DFT results

| formula | symmetry | method | remark | result | experimental value |
|---|---|---|---|---|---|
| Nb3K4SbO12 | R3m | DFT-r2SCAN | - | hydrostatic piezoelectric coefficient d_h 13.7 pC/N; minimum principal converse piezoelectric coefficient d with the field along the polar axis 3.8 pC/N; largest shear piezoelectric strain constant 37.2 pC/N; max. thickness-shear k² 28.2 % | - |
| PbCN2 | P2_1/m | r2SCAN+rVV10 | - | cell volume per atom 16.2 A^3/atom | PbCN2 (Pna21): volume 15.75 Å³/atom (diffraction) |
| ZrHfBa2O6 | Fm-3m | DFT-r2SCAN | without LO-TO splitting | highest phonon wavenumber at q = 0 (without LO–TO splitting) 808 cm^-1 | - |
| KCsCl2 | P4/mmm | DFT-HSE06 | - | calculated direct band gap 6.65 eV | - |
| Al4ScB | P6/mmm | DFT-r2SCAN | - | E_form -0.07 eV/atom | - |
| zinc-blende BeSe | F-43m | DFT-r2SCAN | - | calculated density 4.25 g cm⁻³; energy relative to the most stable decomposition products -939 meV per atom; cohesive energy of the solid 4.10 eV/atom | density 4.32 g/cm³ (zincblende, calculated (X-ray) density), cohesive energy 725 kJ/mol (heats of formation) |
| SrSn2Se4 | Ama2 | r2SCAN+rVV10 | - | calculated density 4.99 g cm⁻³; energy relative to the most stable decomposition products 69 meV per atom; cohesive energy of the solid 3.75 eV/atom | SrSn2Se4 (orthorhombic): density 5.245 g/cm³ (calculated from X-ray cell) |
| Na2K2Se3S3 | P2_1 | DFT-r2SCAN | - | ion-clamped dielectric constant 5.43 | - |
| ZrSc2B4S | P-6m2 | DFT-r2SCAN | - | cell volume per atom 11.9 A^3/atom | - |
| InP3 | R-3m | DFT-r2SCAN | - | cell volume per atom 20.4 A^3/atom | volume 19.79 Å³/atom (diffraction) |
| BeHfB | P6_3/mmc | isotropic Eliashberg theory in PBEsol | - | isotropic Eliashberg T_c 0.5 K | - |
| SrBa2O3 | Immm | DFT-HSE06 | - | calculated bandgap 3.50 eV | - |
| Sn2Hg3Rb2F12 | R-3 | DFT-HSE06 | - | calculated bandgap 3.19 eV | - |
| YLaCF | P-3m1 | DFT-r2SCAN | - | cell volume per atom 19.5 A^3/atom | - |
| NaTaS2 | P63mc | DFT-r2SCAN | - | E_form -1.35 eV/atom | - |
| RbLiCu2Br4 | I222 | r2SCAN+rVV10 | - | cell volume per atom 28.1 A^3/atom | - |
| HfLi4Te2I4 | P2/m | DFT-HSE06 | - | calculated direct band gap 1.50 eV | - |
| Pt2Li | Fd-3m | DFT-PBE | - | cell volume per atom 17.1 A^3/atom | volume 18.29 Å³/atom (diffraction) |
| AlAcSi2 | P-3m1 | DFT-r2SCAN | - | calculated density 5.53 g cm⁻³; energy relative to the most stable decomposition products -5 meV per atom; cohesive energy of the solid 4.60 eV/atom; density of states at the Fermi level 0.28 per eV per atom | - |
| ZnCuSe2 | I-42d | isotropic Eliashberg theory in PBEsol | - | isotropic Eliashberg T_c 0.3 K | - |
| vacancy-ordered double perovskite PtCs2I6 | - | DFT-r2SCAN | - | optical dielectric constant calculated with r2SCAN 5.23 | - |
| Ni2Lu3Ge3 | Cmcm | r2SCAN, from the Fermi surface | - | average Drude plasma frequency 2.76 eV | - |
| Pt3SrSb | I4mm | DFT-r2SCAN | - | net magnetization 0.00 μB/atom | - |
| RuScNaH6 | F-43m | DFT-r2SCAN | - | cell volume per atom 8.5 A^3/atom | - |
| SrCsF3 | I4/mcm | r2SCAN+rVV10 | - | cell volume per atom 21.0 A^3/atom | - |
| chalcopyrite AlAgS2 | - | an independent-particle absorption spectrum (r2SCAN, shifted to HSE06's gap) | - | Δn at 589 nm 0.064; refractive index n (λ = 589 nm) 2.36; calculated optical absorption edge minus bandgap 0.19 eV | refractive index 2.3 (chalcopyrite) |
| CsSiBr3 | R3m | r2SCAN+rVV10 | - | calculated density 3.87 g cm⁻³; energy relative to the most stable decomposition products 139 meV per atom; cohesive energy of the solid 3.14 eV/atom | - |
| Na2HPO4 | Pmn21 | DFT-r2SCAN | - | ion-clamped dielectric constant 2.09; min ω_opt(Γ) 84 cm^-1; maximum zone-center phonon frequency with LO-TO splitting 3125 cm^-1; average polar-mode frequency ⟨ω⟩ 218 cm^-1 | - |
| α-Al2O3 | - | an optimally tuned hybrid (PBE-based) | - | calculated E_g,dir − E_g,fund (OT hybrid functional) 0.00 eV; tuned short-range exact-exchange mixing parameter 35.6 %; WF spread Ω for the orbital used to tune the hybrid 0.83 Å² | - |
| Cu2CaSi2 | I4/mmm | PBEsol, at 300 K with vibrations | - | atomic volume at 300 K with phonon contributions (PBEsol) 15.98 A^3/atom | volume 16.32 Å³/atom (diffraction) |
| 2H-AlP | - | r2SCAN, at 300 K with vibrations | - | mean atomic volume at T = 300 K (r²SCAN, lattice vibrations included) 20.69 A^3/atom | - |
| SrSiP2 | I-42d | r2SCAN, static, by perturbation theory | - | static Kurtz–Perry coefficient d_KP 22.53 pm/V; maximum static SHG coefficient for parallel polarizations 30.78 pm/V | - |